Calculated properties

According to r²SCAN, Ti2Co3Ni2Al3 [P4mm] (on the lattice of Ti2Ru3Ni2Al3) has a density of states within about 0.2 eV of the Fermi level of 0.462 states/eV per atom, a spin polarisation near the Fermi level of 34.93 % and a largest spin moment on one atom of 1.520 μB.
Experimentally, BaCrO4 (Pnma) at ambient pressure has a band gap of 2.6 eV. At the B1WC level, BaCrO4 [I41/a] (at 5 GPa) shows a calculated smallest direct gap of 4.098 eV.
According to r²SCAN, Mn2Ni3Ge [P63/mmc] has a bulk modulus of 158 GPa.
When Ca3GeO (Pm-3m) is measured, the volume is 21.14 Å³/atom (diffraction). According to MACE-MPA-0 (machine-learned potential), cubic antiperovskite Ca3GeO has a volume of 22 Å³/atom.
According to SG4, AgIn3Sb2Se2 [P-4m2] has a formation energy of -0.1 eV/atom.
According to HSE, HfZrTi2V2Ru2 [P-4m2] has a density of states within about 0.4 eV of the Fermi level of 0.406 states/eV per atom and a largest spin moment on one atom of 2.536 μB.
According to HSE, Ni8Zn [I4/mmm] (uniaxial [110] strain of -1%) has a density of states within about 0.2 eV of the Fermi level of 0.234 states/eV per atom, a spin polarisation near the Fermi level of -8.67 % and a largest spin moment on one atom of 0.802 μB.
According to HSE, HgCd3Se4 [R3m] (cell parameters taken from HgCd3S4) has a calculated band gap of 1.2 eV.
According to vdW-DF-cx, Mg2ZnHgTe4 [Pmm2] has a calculated band gap of 1.2 eV.
According to MACE-MPA-0 (machine-learned potential), YCuAl4Ge2 [R-3m] has a formation energy of -0.4 eV/atom.
At the GFN1-xTB (tight binding) level, Ti3SnO8 [P2] (+1.5% uniaxial strain along [100], other dimensions held) shows a mean electron effective mass of 2.57 m_e.
According to PET-OMat-S (machine-learned potential), NaIn4I5 [R-3m] ((0001)-plane biaxial strain: +3.6%) has a volume of 43 Å³/atom.
According to DFT-LDA, Mo2Pt2Se5Te3 [P3m1] (remark: doubtful: the average over energy may be far from the value at the Fermi level itself, and can even change the other way) has a density of states within about 0.4 eV of the Fermi level of 0.609 states/eV per atom.
At the r²SCAN level, Ti2V2C3 [R3m] ((0001)-plane biaxial strain: +2%) shows a volume of 11 Å³/atom.
In the lab, RbCl (Fm-3m) shows a highest zone-centre phonon of 118 cm⁻¹ (film, far-infrared transmission). According to GGA-PBEsol, B1 RbCl (remark: without LO-TO splitting) has a highest zone-center phonon frequency of 114 cm-1.
According to r²SCAN, Ni3GeSe4 [Amm2] has a density of states within about 0.4 eV of the Fermi level of 0.798 states/eV per atom and an energy relative to the I-42m order of 27.10 meV/atom.
At the DFT-LDA level, CsPbCoH6 [Cm] (remark: doubtful) shows a mean electron effective mass of 0.84 m_e.
According to r²SCAN, ZnSbAs [P3m1] ((0001)-plane biaxial strain: -1.5%) has a strain normal to the (0001) plane of 1.413 %.
According to HSE12s, Hf2Zr2Se7Te [Cm] (+2% uniaxial strain along [001], other dimensions held) has a calculated smallest direct gap of 0.415 eV.
According to GGA-PBEsol, DyCu2Ga2 [I4/mmm] has a net magnetic moment of 1.0 μB/atom.
At the r²SCAN+rVV10 level, Ti2HgBr4 [C2/m] (remark: doubtful: the gap is so narrow that the bands may be inverted) shows a mean electron effective mass of 1.44 m_e.
According to MACE-MPA-0 (machine-learned potential), ScIn3AlN5 [Imm2] has a lowest optical phonon at the zone centre (negative if imaginary) of 79.08 cm⁻¹.
At the PET-OMat-S (machine-learned potential) level, α-Ti [P63/mmc] (ε_biax = +1% in the (11-20) plane, all other strains zero) shows an energy relative to the unstrained cell of 3.298 meV/atom and a mean in-plane stress, positive in tension of 2.601 GPa.
At the r²SCAN level, Pt8Cd [I4/mmm] shows a density of 19.70 g/cm³, a mean distance to the nearest neighbour of 2.798 Å, a lattice constant a of 8.437 Å, a lattice constant c of 3.963 Å and a mean distance from the Cd site to its 12 nearest neighbours of 2.816 Å.
At the r²SCAN+rVV10 level, C4H8N10O8 [P-1] (+0.8% biaxial strain in the (010) plane) shows a calculated band gap of 2.8 eV.
At the PET-OMat-S+D3(BJ) (machine-learned potential) level, In4Te2SeS [R3m] ((0001)-plane biaxial strain: +2.25%) shows a volume of 32 Å³/atom.
At the SevenNet-0 (machine-learned potential) level, MgSc2SiO6 [P-6m2] shows a bulk modulus of 159 GPa.
At the PBE0 level, Ga2SeS [P2/m] (uniaxial [010] strain of +1%) shows a calculated smallest direct gap of 3.052 eV.
At the GGA-PBEsol level, MnScSb2 [P-3m1] shows an elastic constant C12 of 52.95 GPa, an elastic constant C13 of 56.63 GPa, an elastic constant C33 of 90.69 GPa, an elastic constant C44 of 75.52 GPa, a largest spin moment on one atom of 2.958 μB and a Poisson's ratio (Hill average) of 0.261.
According to MACE-MPA-0 (machine-learned potential), Au3Cu7 [C2/m] (uniaxial [100] strain of +1.2%) has a volume of 14 Å³/atom.
Measurements on Y2Zn17 (R-3m) find a volume of 16.07 Å³/atom (diffraction). At the BEEF-vdW level, Y2Zn17 [R-3m] shows a volume of 16 Å³/atom.
According to DFT-LDA, CoCd [P6/mmm] (spins parallel) has a net magnetic moment of 0.6 μB/atom.